crystal & symmetry & system & theory & result & expt. \\
\hline
ScCo2Sn & Fm-3m & - & optB88-vdW+SOC & density of states within about 0.2 eV of the Fermi level 0.390 states/eV per atom; largest spin moment on one atom 0.631 μB; largest orbital moment on one atom, in size 0.028 μB & ordered moment = 0.55 μB (for Co, magnetization at 5 K) \\
In$_{3}$O$_{2}$ & R$\bar{3}$m & - & r2SCAN+D3(BJ) & density of states within about 0.2 eV of the Fermi level 0.337 states/eV per atom & - \\
Cd$_{3}$Pt$_{4}$In & I4/mmm & - & optB88-vdW & density of states within about 0.2 eV of the Fermi level 0.263 states/eV per atom & - \\
niobium disilicide & Cmcm & - & LDA & density of states within about 0.2 eV of the Fermi level 0.424 states/eV per atom & - \\
SrAuPtSi2 & I-4m2 & - & PBEsol & density of states within about 0.2 eV of the Fermi level 0.470 states/eV per atom; shear modulus (Hill average) 46.02 GPa; Young's modulus (Hill average) 120.8 GPa; elastic constant C11 176.4 GPa; elastic constant C12 55.90 GPa; elastic constant C13 82.67 GPa & - \\
W3Te & Pm-3n & on the lattice of Nb3Te & PBEsol & density of states within about 0.2 eV of the Fermi level 0.684 states/eV per atom & - \\
L12 Pt$_{3}$In & - & under uniaxial strain of +0.75% in the [111] direction & PBEsol & density of states within about 0.2 eV of the Fermi level 0.757 states/eV per atom; mean Fermi velocity 3.929 10⁵ m/s; energy relative to the unstrained cell 0.700 meV/atom; uniaxial stress, positive in tension 1.859 GPa & - \\
InGa$_{2}$SbN$_{4}$ & R3m & - & LDA & density of states within about 0.2 eV of the Fermi level 0.474 states/eV per atom & - \\
Ga4NAs3 & Pmm2 & - & HSE03 & density of states within about 0.2 eV of the Fermi level 0.015 states/eV per atom & - \\
γ-TiCu & P4/nmm & -1.5% biaxial strain in the (110) plane & r2SCAN & density of states within about 0.2 eV of the Fermi level 0.556 states/eV per atom; mean Fermi velocity 4.038 10⁵ m/s; energy relative to the unstrained cell 5.728 meV/atom; mean in-plane stress, positive in tension -4.646 GPa & - \\
Pt2Mo-type MoNi$_{2}$ & - & - & LDA & density of states within about 0.2 eV of the Fermi level 0.716 states/eV per atom; mean Fermi velocity 3.855 10⁵ m/s & - \\
D022 NbAl3 & I4/mmm & - & r2SCAN & density of states within about 0.2 eV of the Fermi level 0.147 states/eV per atom; mean Fermi velocity 2.995 10⁵ m/s & - \\
MnNi4Ga3 & R-3m & - & r2SCAN & density of states within about 0.2 eV of the Fermi level 0.474 states/eV per atom; spin polarisation near the Fermi level -25.52 %; largest spin moment on one atom 3.805 μB & - \\
PbSi$_{2}$CGe$_{2}$ & Imm2 & - & r2SCAN & density of states within about 0.2 eV of the Fermi level 0.341 states/eV per atom & - \\
B$_{3}$AlAsSb$_{3}$ & R3m & - & rSCAN & density of states within about 0.2 eV of the Fermi level 0.149 states/eV per atom & - \\
molybdenum diphosphide & C2/m & - & HISS & density of states within about 0.2 eV of the Fermi level 0.112 states/eV per atom; shear modulus (Hill average) 146.7 GPa; Young's modulus (Hill average) 358.4 GPa; Poisson's ratio (Hill average) 0.222; longitudinal speed of sound in a polycrystal 8.138 km/s; transverse speed of sound in a polycrystal 4.867 km/s & - \\